First-principles data

When AgGe2SiP4 [Fmm2, #42] is calculated with SevenNet-0 (machine-learned potential) (remark: doubtful: it relaxed to a cell whose proportions differ from the given one's by over 8%), the shear modulus (Hill average) is 12.55 GPa, the Young's modulus (Hill average) is 35.03 GPa, the Poisson's ratio (Hill average) is 0.395, the longitudinal speed of sound in a polycrystal is 4.284 km/s, the transverse speed of sound in a polycrystal is 1.782 km/s and the elastic Debye temperature is 216.6 K. We ran r²SCAN on AlInSbBi [Pmm2, #25] and found that its volume is 33.7 Å³ per atom. When Sr2PCl [R-3m, #166] is calculated with HSE06@PBE, the computed band gap is 2.21 eV. When ZrGaAl2 [I4/mmm, #139] (P = 10 GPa) is calculated with HSE06, the density of states within about 0.2 eV of the Fermi level is 0.246 states/eV per atom and the mean Fermi velocity is 8.159 10⁵ m/s. When CsRb2LiF4 [Imm2, #44] is calculated with PBE0, the computed smallest direct gap is 7.769 eV, the shear modulus (Hill average) is 8.67 GPa, the Young's modulus (Hill average) is 23.45 GPa, the Poisson's ratio (Hill average) is 0.353, the longitudinal speed of sound in a polycrystal is 3.138 km/s and the transverse speed of sound in a polycrystal is 1.497 km/s. When MgFePt2 [P4/mmm] is calculated with r²SCAN, the volume is 14.7 Å³ per atom. When Os2B3 [P63/mmc, #194] is calculated with LDA (VWN), the computed band gap is 0.00 eV. We ran PET-OMAD-S (machine-learned potential) on TiSi5C6 [P3m1, #156] (remark: without LO-TO splitting) and found that its highest zone-center phonon is 882 cm⁻¹. When RuAgZnSn [F-43m] is calculated with PBEsol, the formation energy is 0.08 eV per atom. When Cd3HgZn3Se7 [R3m] is calculated with PBEsol, the bulk modulus is 56 GPa. When ZnTlAlSe3Te [P1, #1] is calculated with evGW@r2SCAN, the computed smallest direct gap is 1.531 eV. We ran HSE06 on Ba2Sr2Ag4SbAs3 [Cm] and found that its computed band gap is 0.42 eV. When ScNbO4 [C2/c, #15] is calculated with r²SCAN, the formation energy is -3.34 eV per atom. When MgIn2ZrN4 [I-42m, #121] is calculated with PBEsol (remark: without LO-TO splitting), the highest zone-center phonon is 681 cm⁻¹. When CsK2ScP2O8 [P-3m1, #164] (under uniaxial strain of -2.4% in the [11-20] direction) is calculated with HSE06, the computed band gap is 6.34 eV. We ran vdW-DF-cx on Hg5MgSe2Te4 [P3m1] (remark: doubtful: it includes the strain energy of another functional's geometry) and found that its formation energy is -0.20 eV per atom. When GeSi2 [P3m1, #156] is calculated with r²SCAN, the volume is 20.9 Å³ per atom. When AgCu3 [Pmmm, #47] is calculated with PBEsol, the transverse speed of sound in a polycrystal is 2.095 km/s and the elastic Debye temperature is 300.9 K. In experiments on TeBiBr (P3m1), the highest zone-centre phonon is 152 cm⁻¹ (ambient-pressure layered phase, BiTeI type, single crystal, 300 K, Raman spectroscopy). When TeBiBr [P3m1, #156] is calculated with r2SCAN+D3(BJ) (remark: without LO-TO splitting), the highest zone-center phonon is 162 cm⁻¹. We ran r²SCAN on Ba2WAlO6 [Fm-3m, #225] and found that its density of states within about 0.4 eV of the Fermi level is 0.466 states/eV per atom. When LuScAs2O8 [I-4m2, #119] is calculated with r²SCAN (remark: without LO-TO splitting), the highest zone-center phonon is 915 cm⁻¹. We ran PBEsol on RbLaF4 [P4/mmm, #123] and found that its shear modulus (Hill average) is 27.15 GPa, its Young's modulus (Hill average) is 70.27 GPa, its elastic constant C11 is 118.7 GPa, its elastic constant C12 is 40.23 GPa and its elastic constant C13 is 30.52 GPa. We ran r2SCAN+D3(BJ) on Bi3SbSe2Te4 [R3m] (remark: without LO-TO splitting) and found that its highest zone-center phonon is 175 cm⁻¹. When Au2O3 [Fdd2, #43] is calculated with PBEsol, the lowest optical phonon at the zone centre (negative if imaginary) is 89.17 cm⁻¹, the mean lattice thermal conductivity at 300 K is 33.06 W/(m K) and the mean lattice thermal conductivity at 300 K with a single isotope of each element is 33.08 W/(m K). When MgScCuSn [F-43m, #216] (lattice fixed to that of MgScPdSn) is calculated with PBEsol (remark: without LO-TO splitting), the highest zone-center phonon is 228 cm⁻¹. We ran MS2 on HfTi2Os3Al6 [Imm2, #44] (remark: doubtful: it includes the strain energy of another functional's geometry) and found that its formation energy is -0.46 eV per atom. We ran HSE06 on CdZrZn2 [P4/mmm, #123] and found that its lowest optical phonon at the zone centre (negative if imaginary) is 86.52 cm⁻¹. We ran HSE03 on ScTlS2 [R-3m] and found that its computed smallest direct gap is 2.400 eV. When CaMgTl2Br6 [R-3] is calculated with PBEsol, the elastic Debye temperature is 132.1 K. When Si2CN4 (Aea2) is measured, a = 5.44, b = 13.58, c = 4.81 Å (powder, diffraction, on the paper's own axes). When Si2CN4 [Aea2, #41] is calculated with r²SCAN, the lattice constant a is 5.468 Å, the lattice constant b is 13.93 Å, the lattice constant c is 4.850 Å, the density is 2.234 g/cm³, the mean distance to the nearest neighbour is 1.490 Å and the shortest distance from N to its first shell of neighbours is 1.202 Å. When MgCd2STe2 [P3m1, #156] is calculated with PBEsol+SOC, the elastic constant C13 is 29.06 GPa, the elastic constant C33 is 71.70 GPa, the elastic constant C44 is 12.10 GPa, the Poisson's ratio (Hill average) is 0.349, the longitudinal speed of sound in a polycrystal is 3.565 km/s and the transverse speed of sound in a polycrystal is 1.717 km/s. When Co2PdAl3 [P4/mmm, #123] is calculated with HSE06, the lowest optical phonon at the zone centre (negative if imaginary) is 98.85 cm⁻¹.